Crystal; Symmetry; Case; Functional; Remark; Result; experimental value
LaBiAl2O6; R32; -0.75% biaxial strain in the (0001) plane; DFT (PBE); -; atomic volume 11.0 Å³ per atom; -
tetradymite-type Sb2SeTe2; -; +0.75% shear strain between [11-20] and [0001]; SevenNet-l3i5+D3(BJ) (machine-learned potential); without LO-TO splitting; ω_max(Γ) 186 1/cm; unstrained Sb2SeTe2 (rhombohedral tetradymite-type, R-3m): highest zone-centre phonon 168 cm⁻¹ (300 K, polarised micro-Raman)